{"formula": "ideal beta-cristobalite SiO2", "case": "uniaxially strained by +1.2% along [001]", "xc": "PBE+D3(BJ)", "E_strain [meV per atom]": 0.594, "uniaxial stress σ (positive in tension) [GPa]": 0.923}
{"formula": "NbAl2", "sg": "No. 139", "case": "lattice fixed to that of MoAl2", "xc": "r2SCAN meta-GGA", "mean density of states in a window of roughly ±0.2 eV centred on EF [states/eV per atom]": 1.000, "average electron speed at the Fermi level [10⁵ m/s]": 3.455}
{"formula": "Au", "sg": "No. 225", "case": "under an applied pressure of 5 GPa", "xc": "MACE-MPA-0 (machine-learned potential)", "cell volume per atom [A^3/atom]": 17, "observed": "Au (Fm-3m) at ambient pressure: volume = 16.96 Å³/atom (diffraction)"}
{"formula": "CuSbS2", "sg": "No. 166", "xc": "PET-OMat-S (machine-learned potential)", "E_f [eV/atom]": -0.1, "observed": "CuSbS2 (Pnma): formation enthalpy = -119 kJ/mol, or -0.308 eV/atom (298 K, EMF)"}
{"formula": "C15 ZrV2", "xc": "DFT-LDA", "E_f [eV/atom]": 0.0}
{"formula": "NiVTe4", "sg": "No. 11", "case": "uniaxially strained by -2.4% along [010]", "xc": "DFT (PBE)", "mean density of states in a window of roughly ±0.4 eV centred on EF [states/eV per atom]": 0.548}
{"formula": "RuZrS4", "sg": "No. 65", "case": "under an applied pressure of 2.5 GPa", "xc": "r²SCAN+rVV10", "mean density of states in a window of roughly ±0.2 eV centred on EF [states/eV per atom]": 0.528}
{"formula": "PbMgSeTe", "sg": "No. 156", "case": "under an applied pressure of 1.5 GPa", "xc": "WC", "reciprocal of the direction-averaged inverse hole effective mass [mₑ]": 0.420}
{"formula": "MgZnSe2", "sg": "No. 156", "case": "ordered P3m1 structure with 38% unlike-atom pairs", "xc": "DFT-LDA", "remark": "doubtful: it includes the strain energy of another functional's geometry", "E_f [eV/atom]": -0.9}
{"formula": "Li2LaAl", "sg": "No. 225", "xc": "MACE-MPA-0 (machine-learned potential)", "shear modulus (VRH average) [GPa]": 32.54, "Hill-averaged Young's modulus [GPa]": 80.38, "C11 [GPa]": 95.74, "C12 [GPa]": 27.99, "C44 [GPa]": 31.68, "ν_VRH": 0.235}
{"formula": "CdZnSe2", "sg": "No. 156", "case": "under an applied pressure of 6 GPa", "xc": "PBE+D3(BJ)", "lowest zone-center optical phonon frequency (negative if imaginary) [cm-1]": 21.35}
{"formula": "RuCo2Ni", "sg": "P-6m2", "xc": "PET-OMat-S (machine-learned potential)", "E_f [eV/atom]": 0.1}